Crystal & Space group & System & Theory & Remark & Result & experiment \\
\hline
ScPd₉Bi₂ & P4/mmm & - & r2SCAN & - & volume 16.7 A^3/atom & - \\
Fe₄NiRh₃ & I4/mmm & - & r2SCAN & metallic, and in good metals electrons carry most of the heat & K/G 3.12; speed of sound (longitudinal) 5.57 km/s; transverse sound velocity 2.64 km/s; average elastic wave velocity vm 2.97 km/s; TD 376 K; κph,min 1.1 W/mK & - \\
Y₂IrSe & R3̄m & - & r2SCAN & - & Fermi-level DOS projected onto Y 4d orbitals (per eV per Y atom) 0.74; Fermi-level DOS projected onto Ir 5d orbitals (per eV per Ir atom) 0.19; Fermi-level DOS projected onto Se 4p orbitals (per eV per Se atom) 0.14 & - \\
CdSb₂H₄F₁₆ & P1̄ & - & r²SCAN+rVV10 & - & CBM effective mass 0.78 mₑ & - \\
BaInSi & Imma & - & r2SCAN & - & average interband contribution to Im(ε) in the 800–2500 nm range 21 & - \\
C10H17AuCuN6O & P-1 & - & r²SCAN+rVV10 & - & zz component of the Cu electric-field-gradient tensor in its principal axis system -8.06 ×10²¹ V/m²; asymmetry parameter η of the Cu EFG tensor 0.27; absolute value of eQV_zz/h at the copper nucleus 42.9 MHz; highest ν_NQR(Cu) 21.7 MHz; zz component of the O electric-field-gradient tensor in its principal axis system 10.7 ×10²¹ V/m²; asymmetry parameter η of the O EFG tensor 0.91 & - \\
RuSi & C2/m & 99Ru Mössbauer effect & r2SCAN & - & Ru isomer shift relative to Ru metal -0.37 mm/s; nuclear quadrupole coupling constant of ruthenium -0.67 mm/s; zz component of the Ru electric-field-gradient tensor in its principal axis system -8.61 ×10²¹ V/m²; asymmetry parameter η of the Ru EFG tensor 0.16 & - \\
Na₃Er₃TeS₈ & R3̄m & - & r2SCAN & - & electron eff. mass (ab plane) 0.38 mₑ; electron m* (∥ c) 1.1 mₑ & - \\
Y₂TiAu₃Al₄ & P4̄m2 & - & r2SCAN & - & DOS(EF) 0.45 per eV per atom & - \\
K₂LiTaO₄ & I4̄ & - & r²SCAN + SOC & - & spin splitting ΔEVB 10 meV; SOC-induced conduction-band spin splitting 0.00 meV & - \\
NbSeS & P3̄m1 & - & r²SCAN+rVV10 & - & site-projected magnetic moment of Nb 0.45 μ_B; site-projected magnetic moment of S 0.03 μ_B & - \\
CaZn₂Sb₂ & P3̄m1 & - & r²SCAN+rVV10 & - & K/G 2.82; speed of sound (longitudinal) 3.76 km/s; transverse sound velocity 1.84 km/s; average elastic wave velocity vm 2.07 km/s; TD 210 K; κph,min 0.48 W/mK & longitudinal speed of sound = 3.903 km/s (polycrystal), transverse speed of sound = 2.09 km/s (on a polycrystal), Debye temperature = 234 K (trigonal CaAl2Si2 type, calorimetric, specific heat) \\
LaCuNb₂O₇Cl & Pbam & - & r²SCAN+U & - & average Bader charge of La 2.18 e; average Bader charge of Cu 1.19 e; average Bader charge of Nb 2.86 e; average Bader charge of O -1.22 e; average Bader charge of Cl -0.57 e & - \\
FeCu₂Zn₈ & C2/m & - & r2SCAN & - & nearest-neighbour Cu–Zn distance 2.57 Å; dNN(Zn–Zn) 2.60 Å; nearest-neighbour Fe–Zn distance 2.63 Å & - \\
V7Co6 & R-3m & - & r2SCAN & - & volume 11.7 A^3/atom & - \\
La5Sn2Si2 & Cmce & - & r2SCAN & - & volume 31.0 A^3/atom & - \\
Hf₃CuZn₂ & P4/mmm & - & r2SCAN & - & DOS(EF) 0.78 per eV per atom & - \\
Mg₃RhIn & C2/m & - & r2SCAN & - & imaginary part of the interband dielectric function at 0.5 eV 92; imaginary part of the interband dielectric function at 0.75 eV 45; imaginary part of the interband dielectric function at 1 eV 29; imaginary part of the interband dielectric function at 1.25 eV 26; imaginary part of the interband dielectric function at 1.5 eV 20; imaginary part of the interband dielectric function at 2 eV 17 & - \\
Sr2AgIn8 & P4/mmm & - & r2SCAN & - & unscreened Drude ħω_p 5.53 eV; minimum unscreened plasma energy over polarizations 4.68 eV; position of the lowest plasmon resonance 11.25 eV; −ε′/ε″ (633 nm) 1.3; fraction of incident sunlight absorbed by an opaque specimen 21 %; light transmittance τv of a 10 nm layer 22 % & - \\
Sr₂CaCu₉ & R3̄m & - & r2SCAN & - & average Bader charge of Sr 1.21 e; average Bader charge of Ca 1.40 e; average Bader charge of Cu -0.42 e & - \\
Y₄PdPt₅ & C2/m & - & r2SCAN & - & average interband contribution to Im(ε) in the 800–2500 nm range 37 & - \\
RbLiNpSe₃ & P2₁/m & - & r²SCAN+rVV10 & - & energy above hull (E_hull) 28 meV per atom; cohesive energy of the solid 4.16 eV atom⁻¹; ρ 5.32 g/cm^3; formation energy with SOC -1.572 eV atom⁻¹ & - \\
eta-W₄Ni₂C & - & - & r2SCAN & - & volume 12.7 A^3/atom & - \\
Na₃Cr₂H₉ & P3̄m1 & - & r²SCAN shifted to the HSE06 gap & - & threshold energy for direct absorption of 1 per micrometer 5.06 eV; theoretical absorption onset relative to the band gap 0.32 eV; threshold energy for direct absorption of 10 per micrometer 5.38 eV; direct absorption coefficient at 589 nm 0.00 per μm; theoretical maximum power conversion efficiency of a 0.5 μm thick solar cell from direct absorption 0.0 % & - \\